Q: What does rev-vdW-DF2 give for rhombohedral CsSr4 in No. 166 (remark: without LO-TO splitting)?
A: The highest-frequency Γ mode without LO–TO splitting is 92 cm⁻¹.

Q: What does PBE give for AlB3P4 in P-43m (+1.5% uniaxial strain along [111])?
A: The orientationally averaged effective hole mass (harmonic average) is 0.301 m_e.

Q: What does PBE give for orthorhombic Fe3Ni2Re3 in No. 38 (at the lattice parameters of Re3Fe3Pt2)?
A: The D(E) averaged from about 0.2 eV below to about 0.2 eV above EF is 1.075 states/eV per atom, the spin polarization near the Fermi level is -3.87 % and the max. atomic spin moment ms is 2.320 μ_B.

Q: What does LDA give for monoclinic InPd2Sr2 in No. 15 (+4.5% (100) biaxial strain)?
A: The D(E) averaged from about 0.2 eV below to about 0.2 eV above EF is 0.482 states/eV per atom.

Task: estimate the MACE-MPA-0 (machine-learned potential) result for tetragonal Hf2KLaO6 in No. 123.
Answer: C44 76.81 GPa, polycrystalline Poisson's ratio ν (Hill average) 0.279, polycrystalline P-wave velocity 6.248 km/s, transverse wave speed cT in a polycrystalline solid 3.460 km/s and θD from elastic constants 476.0 K

Q: What does PBEsol give for trigonal Cd3SeTe2 in No. 156 (uniaxially strained by -1.2% along [0001])?
A: The V/N is 32 Å^3/atom.

Q: What does LDA give for rhombohedral Al5BiSb4 in No. 160?
A: The V/N is 29 Å^3/atom.

Task: estimate the PET-MAD-S 1.6 (machine-learned potential) result for tetragonal Ba2Cu3LuO6 in No. 123 (-2.4% (001) biaxial strain).
Answer: V/N 14 Å^3/atom
Experiment gives unstrained Ba2Cu3LuO6 (P4/mmm) a volume of 14.55 Å³/atom (diffraction).